Computed values

crystal  symmetry  functional  result  observed
Bi2Te2S  R-3m  PBE+D3(BJ)  V/N 31 Å3/atom  volume 32.48 Å³/atom (diffraction)
AgCd  Pm-3m  PBE  length of lattice vector a 3.392 angstrom; density ρ 9.373 g/cc; average nearest-neighbor distance 2.938 angstrom  a = 3.33 Å (β', B2, phase below 210 °C)